Task: estimate the PBEsol+U result for rhombohedral Ni$_{2}$ZrTiO$_{6}$ (R3).
Answer: net magnetic moment 0.40 μB/atom

Task: estimate the WC result for BeZnS2 (P-4m2).
Answer: theoretical band gap 2.94 eV

Task: estimate the MACE-MPA-0 (machine-learned potential) result for tetragonal Ta$_{2}$W$_{2}$Ru (I4/mmm).
Answer: elastic constant C44 117.0 GPa, Poisson's ratio (Hill average) 0.329, longitudinal speed of sound in a polycrystal 5.157 km/s, transverse speed of sound in a polycrystal 2.605 km/s and elastic Debye temperature 342.1 K

Task: estimate the HSEsol result for tetragonal ordered GeAs$_{0.25}$P$_{0.75}$ (I4mm) (at p = 9 GPa).
Answer: density of states within about 0.2 eV of the Fermi level 0.198 states/eV per atom

Q: What does LDA give for trigonal Te (P3$_{1}$21) (+4.5% [0001]/[1$\bar{1}$00] shear strain) (remark: doubtful: it relaxed to a cell whose proportions differ from the given one's by over 8%; without LO-TO splitting)?
A: The highest zone-center phonon frequency is 128 cm-1.
Experimentally, unstrained Te (P3221) has a highest zone-centre phonon of 142 cm⁻¹ (Raman).

Task: estimate the SCAN+rVV10 result for RbLiHfF6 (P312).
Answer: volume 16.3 Å³/atom

Q: What does r²SCAN give for rhombohedral Sn$_{6}$CSi$_{3}$ (R3m)?
A: The elastic constant C12 is 31.61 GPa and the elastic constant C13 is 2.71 GPa.

Q: What does r²SCAN give for trigonal ScGa$_{3}$Al$_{2}$ (P$\bar{3}$m1) (with the lattice vectors of YGa$_{3}$Al$_{2}$) (remark: doubtful)?
A: The Drude plasma energy (mean over directions) is 4.566 eV, the Drude plasma energy (in the basal plane) is 5.012 eV, the resistivity times mean free path, ρλ (mean over directions) is 22.43 10⁻¹⁶ Ω m² and the resistivity times mean free path, ρλ (along c) is 30.99 10⁻¹⁶ Ω m².

Task: estimate the GGA-PBEsol result for cubic ScCo$_{4}$Zn (F$\bar{4}$3m) (+4.5% strain applied along the [111] axis) (remark: without LO-TO splitting).
Answer: highest zone-center phonon frequency 372 cm-1

Q: What does HSE give for MgCN2 (R-3m) (+1% biaxial strain in the (11-20) plane, other dimensions held)?
A: The theoretical band gap is 5.05 eV.

Q: What does HSE06+D3(BJ) give for trigonal TaPtS$_{3}$Se (P3m1)?
A: The theoretical band gap is 0.00 eV.

Q: What does rVV10 give for triclinic Na$_{2}$PtIBr$_{5}$ (P1) (remark: doubtful)?
A: The hole mass (harmonic mean over directions) is 1.012 m_e.

Q: What does r²SCAN give for HfV3P2 (I4mm) (-1.5% biaxial strain in the (110) plane)?
A: The density of states within about 0.2 eV of the Fermi level is 0.696 states/eV per atom, the energy relative to the unstrained cell is 9.567 meV/atom and the mean in-plane stress, positive in tension is -7.540 GPa.

Q: What does TASK give for Sc2GeTe4 (C2/m)?
A: The theoretical band gap is 0.61 eV.

Q: What does rVV10 give for monoclinic RbHI$_{2}$ (C2/c)?
A: The formation energy is -0.96 eV/atom.

Q: What does ωB97X give for rhombohedral AuInS$_{2}$ (R$\bar{3}$m) (+2% strain applied along the [0001] axis)?
A: The theoretical band gap is 6.18 eV.

Q: What does MACE-MPA-0 (machine-learned potential) give for tetragonal ordered ZnI$_{0.5}$Br$_{1.5}$ (P$\bar{4}$m2)?
A: The volume is 28.0 Å³/atom.

Task: estimate the PBEsol+SOC result for rhombohedral Ca$_{2}$Cu$_{3}$Sb (R$\bar{3}$m) (remark: doubtful: it includes the strain energy of another functional's geometry).
Answer: formation energy -0.26 eV/atom

Q: What does r2SCAN+D3(BJ) give for rhombohedral Sc$_{2}$SiGeS$_{6}$ (R3)?
A: The formation energy is -1.41 eV/atom.

Task: estimate the rev-vdW-DF2 result for rhombohedral SnCd$_{3}$SSe$_{3}$ (R3m) (at p = 1 GPa).
Answer: density of states within about 0.2 eV of the Fermi level 0.123 states/eV per atom

Task: estimate the LDA result for tetragonal RhAl (P4$_{2}$/mmc).
Answer: volume 13.6 Å³/atom

Q: What does MACE-MPA-0 (machine-learned potential) give for monoclinic Al$_{4}$TiO$_{8}$ (C2/m)?
A: The volume is 10.5 Å³/atom.

Task: estimate the GGA-PBEsol result for wurtzite BeS (P63mc) (+1.5% biaxial strain in the (11-20) plane).
Answer: theoretical smallest direct gap 4.909 eV

Q: What does SCAN give for cubic NaSrAs (F$\bar{4}$3m)?
A: The formation energy is -1.00 eV/atom.

Task: estimate the HSE result for tetragonal Mg$_{4}$AsSe$_{2}$Cl (I4/mmm).
Answer: formation energy -1.25 eV/atom

Task: estimate the GGA-PBEsol result for tetragonal Cs$_{2}$KRbCa$_{4}$Sb$_{4}$ (I4mm) (-1.5% axial strain along [100] at fixed cross-section).
Answer: theoretical smallest direct gap 1.522 eV

Q: What does HSE give for orthorhombic Y$_{2}$ZrScP$_{2}$ (Immm) (+0.8% isotropic strain within the (001) plane)?
A: The density of states within about 0.2 eV of the Fermi level is 0.827 states/eV per atom, the energy relative to the unstrained cell is 1.344 meV/atom and the mean in-plane stress, positive in tension is 1.276 GPa.

Task: estimate the optB88-vdW result for tetragonal RuNi$_{4}$Al$_{5}$ (P4/mmm) (remark: doubtful: it includes the strain energy of another functional's geometry).
Answer: formation energy -0.65 eV/atom

Task: estimate the r²SCAN result for monoclinic Cd$_{2}$HgSe$_{3}$ (Cc) (-1.5% isotropic strain within the (001) plane).
Answer: energy relative to the unstrained cell 3.407 meV/atom and mean in-plane stress, positive in tension -1.262 GPa

Task: estimate the r²SCAN result for rhombohedral Mg$_{3}$MnSe$_{2}$Te$_{2}$ (R3m) (remark: not the ground state).
Answer: hole mass (harmonic mean over directions) 0.395 m_e and largest spin moment on one atom 4.562 μB

Task: estimate the HSE result for monoclinic Sn$_{5}$GeSi$_{3}$C$_{3}$ (Cm) (+2% isotropic strain within the (010) plane).
Answer: theoretical band gap 0.00 eV

Task: estimate the GGA-PBEsol result for rhombohedral LaScIn$_{2}$O$_{6}$ (R$\bar{3}$) (with the lattice vectors of LaAlIn$_{2}$O$_{6}$).
Answer: static dielectric constant 14.2